When Mg2PbSiP4 in I-4 (with the lattice vectors of Mg2PbSiAs4) is calculated with HSE06, the calculated band gap is 1.51 eV.
We ran r2SCAN+SOC on TaNbAu in P4/nmm and found that its calculated band gap is 0.00 eV.
When ZnAl2Se4 in I-42m ((110)-plane biaxial strain: +2%) is calculated with mBJ, the calculated band gap is 2.78 eV. In experiments on unstrained ZnAl2Se4 (I-4), the band gap is 3.52 eV (13 K, optical energy gap).
We ran HSE06 on CaMoN2 in P6_3/mmc and found that its calculated band gap is 0.49 eV.
We ran r2SCAN on Nb2Pd in Fmmm ((100)-plane biaxial strain: -1%) and found that its calculated band gap is 0.00 eV.
When Sr4SbAs in P4/mmm is calculated with HSE06, the calculated band gap is 0.00 eV.
We ran r2SCAN on Cd2SnGeP4 in I-4 and found that its calculated band gap is 1.01 eV.
When Y4AgAl3 in Pmmm (with the lattice vectors of Sc4AgAl3) is calculated with HSE06, the calculated band gap is 0.00 eV.
We ran HSE06 on MgHg2Se3 in Cmc2_1 and found that its calculated band gap is 1.10 eV.
When Cu3TaS3Te in R3m (applied [0001]–[1-100] shear of +3.38%) is calculated with evGW0@PBEsol (remark: doubtful: the step to a band edge, which was taken from another method's bands, may not hold here), the calculated band gap is 2.61 eV.
We ran optPBE-vdW on Zr3S3SeTe2 in Cm (+3% biaxial strain in (001), no Poisson relaxation) and found that its calculated band gap is 0.29 eV.
We ran PBEsol+U+SOC on LaFeCoP2 in I-4m2 and found that its calculated band gap is 0.00 eV.